Ga1 O4 P1 (#14); DFT-PBE; atomic volume: 8.8 Å^3/atom [measured: Ga1 O4 P1 (P3121): volume = 12.74 Å³/atom (293 K, diffraction)]
Ac1 Rh1 Te1 (#198); DFT-r2SCAN; atomic volume: 27.5 Å^3/atom
Al2 Ca4 O11 Si2 (#5); DFT-r2SCAN; atomic volume: 10.8 Å^3/atom
Rh2BeAl2 (P4/nmm); DFT-r2SCAN; atomic volume: 12.7 Å^3/atom